We ran r2SCAN+rVV10 on the K2HgAs6O15 (0001) surface (#143) and found that its specific surface energy is 0.1 J m⁻².
We ran HSE06 on Na2SeS (P-3m1) and found that its theoretical bandgap is 1.8 eV.
We ran r2SCAN on Co2GaO6 (#136) and found that its ρ is 5.77 g cm⁻³, its energy relative to competing phases is 127 meV atom⁻¹, its atomisation energy per atom is 4.46 eV per atom and its DOS at the Fermi level is 0.30 per eV per atom.
When Cu3AuP4N8 (P-4) is calculated with r2SCAN, the magnetic moment is 0.0 Bohr magnetons per atom.
When Ag15Al8RhB8Se32 (P-4) is calculated with r2SCANh, the theoretical SOC-corrected band gap is 1.53 eV, the ρ is 5.47 g cm⁻³ and the energy relative to competing phases is 71 meV atom⁻¹.
We ran r2SCAN on LaCo2B2 (#139) and found that its V/N is 13 A^3/atom.
We ran r2SCAN on Li4Sr3Si2N6 (#12) and found that its bulk elastic modulus is 99 GPa.
When the PtTi4Te8 (0001) surface (#164) (slab: large) is calculated with r2SCAN, the OH adsorption energy using the regularized-restored SCAN (r²SCAN) functional is -0.12 eV.
We ran HSE06 on Li4ZnGa2SnO8 (#96) and found that its theoretical bandgap is 5.0 eV.
When Co3Ir8Ge4 (#123) is calculated with r2SCAN, the bulk elastic modulus is 257 GPa.
When the (105) surface of Ca2Cu6P5 (I4/mmm) is calculated with r2SCAN, the specific surface energy is 0.8 J m⁻².
When Ni2SiAs (#11) is calculated with r2SCAN, the ΔE_f is -0.3 eV per atom.
When Y3PdAu (#146) is calculated with r2SCAN, the bulk elastic modulus is 72 GPa.
When S4O11 (#4) is calculated with HSE06, the theoretical minimum direct band gap is 4.82 eV.
When Mg6IrV11O36 (Cm) is calculated with r2SCAN, the ρ is 4.04 g cm⁻³, the energy relative to competing phases is 40 meV atom⁻¹ and the atomisation energy per atom is 5.69 eV per atom.
We ran r2SCAN+rVV10 on Na2Ge2Se5 (#63) and found that its V/N is 27 A^3/atom. Measurements on it find a volume of 27.66 Å³/atom (diffraction).